At the MS-PBEl level, In at the Mg position (InMg) (site 1 of 3) in wadsleyite (dimagnesium silicate) (space group No. 74) (site fraction 1/8) shows a calculated width of the largest electronic gap close to EF of 3.651 eV and a calculated electronic gap between occupied and empty levels of 0.000 eV. In experiments on undoped Mg2SiO4 (forsterite, Pnma), the band gap is 8.8 eV (298 K, approximate value). At the RS-DDH level, Se substituting for S in Zn4O3S (space group I-42m) (1 in 4) shows a calculated width of the largest electronic gap close to EF of 2.192 eV and a calculated electronic gap between occupied and empty levels of 2.192 eV. At the HSE06 level, Hg at the Cu position (HgCu) in 2H beta-CuCNS (site fraction 1/8) (remark: doubtful) shows a calculated width of the largest electronic gap close to EF of 1.020 eV, a net spin magnetic moment per cell of 0.500 μB and a largest atomic spin magnetic moment of 0.167 μB. As measured, undoped CuCNS (P63mc) has a band gap of 3.6 eV. At the HSE06 level, In2Ga4AlSb7 (space group No. 44) shows a calculated width of the largest electronic gap close to EF of 0.632 eV and a calculated electronic gap between occupied and empty levels of 0.632 eV.